Simulation summary

When NbV3O8 [Cmmm] is calculated with DFT (LDA), the near-Fermi-level density of states (DOS, window half-width ≈ 0.4 eV) is 0.515 states/eV per atom, the spin polarization near the Fermi level is 70.74 % and the maximum site-projected spin moment is 1.022 μ_B.

We ran DFT (LDA) on vanadyl molybdate [P4/n] ((001)-plane biaxial strain: +2.4%, cell clamped out of plane) and found that its near-Fermi-level density of states (DOS, window half-width ≈ 0.4 eV) is 0.359 states/eV per atom and its maximum site-projected spin moment is 0.000 μ_B. Experimentally, unstrained VMoO5 (P4/n) has an ordered moment of 0.41 μB (for V, 2 K, neutron powder diffraction).

When Ti3Nb3Al2C4 [P-3m1] is calculated with rSCAN, the near-Fermi-level density of states (DOS, window half-width ≈ 0.4 eV) is 0.300 states/eV per atom.

When Al6N5P [P3m1] is calculated with RPBE, the near-Fermi-level density of states (DOS, window half-width ≈ 0.4 eV) is 0.072 states/eV per atom.

We ran rev-vdW-DF2 on CdSn5Se6 [Cmm2] and found that its near-Fermi-level density of states (DOS, window half-width ≈ 0.4 eV) is 0.191 states/eV per atom.

When Ta3NbC2 [Pm] is calculated with SCAN, the near-Fermi-level density of states (DOS, window half-width ≈ 0.4 eV) is 0.280 states/eV per atom.

When nickelous oxide [Pmn21] (with the lattice vectors of SnO) is calculated with DFT (LDA), the near-Fermi-level density of states (DOS, window half-width ≈ 0.4 eV) is 1.261 states/eV per atom and the maximum site-projected spin moment is 0.000 μ_B. Experiment gives unstrained NiO (Fm-3m) an ordered moment of 2.2 μB (for Ni, 300 K, magnetic X-ray scattering).

We ran DFT (LDA) on MnRu2Al [I4/mmm] and found that its near-Fermi-level density of states (DOS, window half-width ≈ 0.4 eV) is 0.497 states/eV per atom and its maximum site-projected spin moment is 2.361 μ_B.

We ran DFT (LDA) on Zr3Fe6Sn2C [P-3m1] and found that its near-Fermi-level density of states (DOS, window half-width ≈ 0.4 eV) is 0.742 states/eV per atom.

When RuCoNi2Si8 [P2/m] (pressure: 5 GPa) is calculated with DFT (PBE), the near-Fermi-level density of states (DOS, window half-width ≈ 0.4 eV) is 0.276 states/eV per atom.

When W2Mo2GeSi7 [P4mm] (+2.4% biaxial strain in the (001) plane, other dimensions held) is calculated with WC, the near-Fermi-level density of states (DOS, window half-width ≈ 0.4 eV) is 0.135 states/eV per atom.

When Nb4CN3 [P3m1] (P3m1 chemical order, 25% hetero-pairs) is calculated with r2SCAN+D3(BJ)-ATM, the near-Fermi-level density of states (DOS, window half-width ≈ 0.4 eV) is 0.388 states/eV per atom and the energy relative to the P-6m2 ordering is -32.53 meV atom⁻¹.

We ran optB88-vdW on Ti2Cr2AlN3 [P63mc] and found that its near-Fermi-level density of states (DOS, window half-width ≈ 0.4 eV) is 0.474 states/eV per atom, its spin polarization near the Fermi level is 13.63 % and its maximum site-projected spin moment is 2.243 μ_B.

When Ti3TaO8 [P2/m] (on the lattice of Ti3VO8) is calculated with DFT (r2SCAN) (remark: doubtful), the near-Fermi-level density of states (DOS, window half-width ≈ 0.4 eV) is 0.325 states/eV per atom and the spin polarization near the Fermi level is 41.39 %.

We ran DFT (PBEsol) on WTi2SiO8 [Pm] (on the lattice of WHf2SiO8) and found that its near-Fermi-level density of states (DOS, window half-width ≈ 0.4 eV) is 0.449 states/eV per atom.

We ran PBEsol+D3(BJ) on NaSn5 [P-421m] and found that its near-Fermi-level density of states (DOS, window half-width ≈ 0.4 eV) is 0.250 states/eV per atom.

We ran r2SCAN+rVV10 on Hf6AlSiC4 [P-6m2] and found that its near-Fermi-level density of states (DOS, window half-width ≈ 0.4 eV) is 0.243 states/eV per atom.

When Hf2ZrC3 [Cmcm] (biaxially strained by -2.4% in the (001) plane) is calculated with DFT (LDA), the near-Fermi-level density of states (DOS, window half-width ≈ 0.4 eV) is 0.143 states/eV per atom.

When HfZrN2 [P4mm] is calculated with rSCAN, the near-Fermi-level density of states (DOS, window half-width ≈ 0.4 eV) is 0.295 states/eV per atom.

When InCuO [Cmme] is calculated with DFT (PBEsol), the near-Fermi-level density of states (DOS, window half-width ≈ 0.4 eV) is 0.174 states/eV per atom.

We ran DFT (PBEsol) on Pt4Au3Ag2Sn3 [P-3m1] (pressure: 9 GPa) and found that its near-Fermi-level density of states (DOS, window half-width ≈ 0.4 eV) is 0.384 states/eV per atom.

When HfZr6TiN8 [P2/m] (+3% [010] uniaxial strain) is calculated with DFT (PBE), the near-Fermi-level density of states (DOS, window half-width ≈ 0.4 eV) is 0.347 states/eV per atom.

When Si5GeP8 [Pm] ((010)-plane biaxial strain: +3%, cell clamped out of plane) is calculated with DFT (r2SCAN), the near-Fermi-level density of states (DOS, window half-width ≈ 0.4 eV) is 0.134 states/eV per atom.

When Sr2TiIrO6 [P4/mcc] is calculated with DFT (PBE) (remark: doubtful: the average over energy may be far from the value at the Fermi level itself, and can even change the other way), the near-Fermi-level density of states (DOS, window half-width ≈ 0.4 eV) is 0.310 states/eV per atom.